crystal  symmetry  case  experimental value  theory  remark  result
NiCuAl  P3m1  -  -  DFT (PBEsol)  -  a 2.646 Å; unit-cell parameter c 5.954 Å; ρ$_{calc}$ 6.865 g/cc; average distance from each atom to its closest neighbor 2.458 Å
half-Heusler HfNiSi  -  under 8 GPa pressure  -  GW (G₀W₀@PBE)  -  calculated bandgap energy 1.4 eV
ordered AlP$_{0.5}$Sb$_{0.5}$  P3m1  -  -  DFT (PBE)  -  E$_{form}$ -0.3 eV/atom
ordered Si$_{0.5}$Ge$_{0.5}$  P$\bar{6}$m2  -1.2% biaxial strain parallel to (10$\bar{1}$0)  Si0.5Ge0.5 (alloy, amorphous): optical gap = 1.43 eV (film, hydrogenated a-Si,Ge:H, about 50 at.% Ge, magnetron sputtered, Tauc plot)  DFT (PBEsol)  doubtful: the gap is so narrow that the bands may be crossed or inverted  calculated bandgap energy 0.1 eV
Ca$_3$GeN  Pm$\bar{3}$m  -  -  PW91  -  N(E) within ~0.2 eV of E$_F$ 0.744 states/eV per atom
ZnTe  R3m  -  ZnTe (F-43m): formation enthalpy = -119.2 kJ/mol, or -0.6177 eV/atom (experimental value from handbooks)  PET-OMat-S (machine-learned potential)  -  E$_{form}$ -0.5 eV/atom
cubic BAs  F-43m  +1.2% uniaxial strain along [111]  unstrained BAs (zinc blende, F-43m): smallest direct gap = 4.12 eV (300 K, spectroscopic ellipsometry)  HSE06@PBE  -  calculated direct band gap 3.885 eV
L11 PtCu  -  -  -  DFT (PBE)  -  V/N 14 A^3/atom
Cu3AgBr4  Pm-3m  -  -  r2SCAN meta-GGA  -  ρ$_{calc}$ 6.214 g/cc; average distance from each atom to its closest neighbor 2.743 Å; a 5.487 Å; average nearest-neighbor distance around Ag (CN = 6) 2.743 Å; average nearest-neighbor distance around Cu (CN = 6) 2.743 Å
SrAlGeH  P3m1  -  -  HSE06@PBE  -  calculated bandgap energy 1.1 eV
CuCd  P4/mmm  in the unit cell of PdCd  -  r2SCAN meta-GGA  doubtful  Fermi velocity averaged over the Fermi surface 14.28 10⁵ m/s
NbP  P$\bar{6}$m2  -  NbP (I41md): resistivity = 73 μΩ cm (300 K)  DFT (PBEsol)  -  intrinsic resistivity at 300 K 25 μΩ-cm
A15-type V$_3$Ge  -  -  Debye temperature = 487 K (single crystal, from elastic constants, ultrasonic pulse)  PET-OMAD-S (machine-learned potential)  -  polycrystalline longitudinal sound velocity 6.103 km/s; v$_t$ (polycrystal) 3.129 km/s; Debye temperature from elastic constants 443.8 K
rock-salt ZrN  Fm-3m  -  -  MS2  -  N(E) within ~0.2 eV of E$_F$ 0.324 states/eV per atom; Fermi velocity averaged over the Fermi surface 10.42 10⁵ m/s
antifluorite Na$_2$Se  -  under 1 GPa pressure  -  TASK  -  electron effective mass 0.33 m_0
orthorhombic SiS$_2$  Ibam  +2.4% biaxial strain parallel to (100)  -  PBE+D3(BJ)  -  incompressibility 15 GPa